Calculated properties

HSE06 gives orthorhombic EuCa2Pb4 [Immm] a calculated electronic band gap of 0.00 eV.
HSE12s predicts that trigonal CdHg5Te6 [P3m1] has a calculated energy gap between occupied and unoccupied states of 0.169 eV.
HSEsol gives rhombohedral CaHfO3(10-11) [R-3] (9.1 Å thick film) (remark: doubtful: it includes the strain energy of another functional's geometry) a γ_surf of 1.44 J m-2.
r2SCAN gives rhombohedral MgScS2(11-20) [R-3m] (7.2 Å thick film) a WF of 2.90 eV.
PBEsol predicts that a neutral Sb monovacancy in monoclinic In5P3Sb2 [C2] (relative to the pure elements, supercell of 30 atoms) has an energy of formation of 2.32 eV.
HISS predicts that monoclinic LaYS3(110) [P21/m] (10.6 Å thick film) has an electron affinity of 4.08 eV.
SevenNet-l3i5 (machine-learned potential) predicts that a Ba atom occupying a Ti lattice site in C15 TiCo2 (1/8 substitution) has a ΔE_sub of 3.69 eV.
sX-LDA gives the (010) surface of LiMgCl2Br [P21/m] (11.3 Å film) an ionization potential (IP) of 7.98 eV.
HSE06 gives Ba2LuBiO6 [R-3] a calculated widest DOS gap near the Fermi level EF of 3.320 eV and a calculated energy gap between occupied and unoccupied states of 3.320 eV.
r2SCAN gives K substituting for Cs in CsTcCl6 [R-3m] (1 in 4) a unit cell dimension a of 6.687 Å, a unit cell dimension c of 18.34 Å, an average distance from the dopant site to its 12 nearest neighbors of 3.749 Å and a per-atom volume change ΔV/V0 of -1.129 %.
optB86b-vdW predicts that a neutral O monovacancy in trigonal SrPtWO6 [P312] (relative to the pure elements, supercell of 27 atoms) (remark: doubtful: it includes the strain energy of another functional's geometry) has an energy of formation of 2.58 eV.
r2SCAN predicts that a neutral H interstitial in trigonal Cs3H2Br [P-3m1] (relative to the pure elements, supercell of 24 atoms) has an energy of formation of 0.92 eV.
optPBE-vdW gives a neutral Zr monovacancy in tetragonal HfZrO4 [I41/amd] (relative to the pure elements, supercell of 24 atoms) (remark: doubtful: it includes the strain energy of another functional's geometry) an energy of formation of 15.94 eV.
r²SCAN+D4 gives rhombohedral MgAgCl3(11-20) [R-3] (9.7 Å thick film) an electron affinity of 3.79 eV.
r2SCAN gives InGa4N5 [Cm] a unit cell dimension a of 10.78 Å, a b of 3.241 Å and a unit cell dimension c of 7.972 Å.
rVV10 predicts that a P atom occupying a S lattice site (site 1 of 3) in trigonal HfSnS3Te [P3m1] (1/12 substitution) has a ΔE_sub of 2.10 eV.
r2SCAN predicts that Cu3Au-type Pd3Sn(311) (3.6 Å thick film) has a γ_surf of 1.51 J m-2.
LDA gives a neutral Rh monovacancy in cubic RhF3 [Fd-3m] (simulation box of 32 atoms) a calculated widest DOS gap near the Fermi level EF of 0.485 eV and a calculated energy gap between occupied and unoccupied states of 0.000 eV.
HSE06 gives trigonal CsMgTlCl6(11-20) [P312] (6.6 Å thick film) an electron affinity of 4.74 eV.
LDA gives W substituting for Ti in ZrTi2H4 [Fd-3m] (1 in 16) (remark: doubtful: it includes the strain energy of another functional's geometry) a ΔE_sub of 1.18 eV.
PET-OMAD-S (machine-learned potential) gives tetragonal SrPtAuSn2(100) [P4/nmm] (9.4 Å thick film) a γ_surf of 0.72 J m-2.
PBEsol gives Sb substituting for Sn in ZnAl2SnO6 [R3] (1 in 4) a M_tot per cell of 0.926 Bohr magnetons and a maximum spin magnetic moment on a single atom of 0.164 Bohr magnetons.
HSE06 predicts that monoclinic CaLa2ZrO6(010) [P21/c] (6.0 Å thick film) has a calculated electronic band gap of 4.31 eV.
LDA gives tetragonal Pb2CdS2Se [I4/mmm] an E_f of -0.55 eV per atom.
r2SCAN predicts that Rb3BiS4 [I-43m] has a harmonic average of the effective mass of holes over crystal directions of 2.185 m₀.
r2SCAN gives the (110) surface of V2MoMn [F-43m] (8.3 Å film) a D(E) averaged from about 0.2 eV below to about 0.2 eV above EF of 0.986 states/eV per atom.
WC predicts that cubic NbMo(110) [Pm-3m] (9.0 Å thick film) has a WF of 4.12 eV.
GAM predicts that a Ta atom occupying a Ti lattice site in tetragonal TiV5W2 [I4/mmm] (1/4 substitution) has a D(E) averaged from about 0.4 eV below to about 0.4 eV above EF of 1.390 states/eV per atom.
HSE06 gives a neutral In monovacancy (site 2 of 3) in monoclinic In3Al2N3P2 [Cm] (simulation box of 30 atoms) a calculated widest DOS gap near the Fermi level EF of 1.225 eV and a calculated energy gap between occupied and unoccupied states of 0.000 eV.
HSE12 gives an atomically thin sheet of monoclinic Ga2TeSe [C2/m] (3 layers thick) a calculated electronic band gap of 1.81 eV. In the lab, GaTe0.5Se0.5 (alloy, monoclinic, C2/m) shows a band gap of 1.8 eV (nanostructure, photoluminescence).
r2SCAN predicts that an Al atom occupying an Ir lattice site in tetragonal VIr (1/16 substitution) has a ΔE_sub of -0.10 eV.
PBEsol gives rhombohedral K3RbCdP2 [R3m] an average electron effective mass of 0.27 m₀.